DFT results

Compound, Space group, System, observed, Method, Remark, Result
Al5W3, Pmmm, lattice fixed to that of Nb3Al5, -, LDA+SOC, -, D(E) averaged from about 0.2 eV below to about 0.2 eV above E_F 0.753 states/eV per atom
AgCu3, Pmmm, -, -, DFT-r2SCAN, without LO-TO splitting, highest-frequency Γ mode without LO–TO splitting 222 cm^-1
C2Hf2Zr, Immm, -, -, DFT (LDA), -, D(E) averaged from about 0.2 eV below to about 0.2 eV above E_F 0.477 states/eV per atom
BaMgSiSn2, I-4m2, on the lattice of BaMgGaSn2, -, DFT-r2SCAN, -, D(E) averaged from about 0.2 eV below to about 0.2 eV above E_F 0.263 states/eV per atom
delafossite PdCoO2, R-3m, -, "plasma energy 0.285 eV (single crystal, along c, 295 K, polarized reflectance), plasma energy 4.13 eV (in the basal plane, at 295 K, from the optical conductivity, on a single crystal)", DFT-PBEsol, -, D(E) averaged from about 0.2 eV below to about 0.2 eV above E_F 0.163 states/eV per atom; avg. Fermi velocity v_F 5.265 10⁵ m/s; Drude plasma energy ħω_p averaged over directions 3.567 eV; intraband plasma frequency ω_p (E ∥ ab) 4.362 eV; directionally averaged resistivity–mean free path product 22.59 10⁻¹⁶ Ω m²; ρλ figure of merit for basal-plane transport 15.12 10⁻¹⁶ Ω m²
CaLa2SbN, P4/mmm, -, -, DFT-r2SCAN, -, heat of formation -1.21 eV/atom
Cd2Hg2SeS3, C2, -, -, DFT-HSE06, -, calculated band-gap energy 1.05 eV
As2NbP2Ta, P1, -, -, DFT-HSE06, -, cell volume per atom 16.8 Å3/atom
Hg2MgS3, Cmc21, -, -, DFT-r2SCAN, -, cell volume per atom 24.8 Å3/atom
Au2Ni3Sn2, R-3m, -, -, vdW-DF3-opt2, -, D(E) averaged from about 0.2 eV below to about 0.2 eV above E_F 0.476 states/eV per atom
BaMg, P4/mmm, -, -, MS1, -, calculated band-gap energy 0.00 eV
Au3BiInSn, R3, -, -, DFT-PBEsol, -, lowest zone-centre optic mode frequency (negative when imaginary) 33.73 cm^-1
In5AgS8, F-43m, -, -, revTPSS, doubtful: it includes the strain energy of another functional's geometry, heat of formation -0.53 eV/atom
H6NaRuY, F-43m, -, -, MACE-MPA-0 (machine-learned potential), without LO-TO splitting, highest-frequency Γ mode without LO–TO splitting 1777 cm^-1
MgS, P42/mnm, -, -, PBEsol on HSE06 bands + SOC, -, "μ_n (directional avg., T = 300 K) 224.0 cm² V⁻¹ s⁻¹; electron mobility in the ab plane at 300 K 213.7 cm² V⁻¹ s⁻¹; μ_e along c at 300 K 244.7 cm² V⁻¹ s⁻¹"
AuC4N4Na3, R3c, -, -, DFT-HSE06, without LO-TO splitting, highest-frequency Γ mode without LO–TO splitting 2201 cm^-1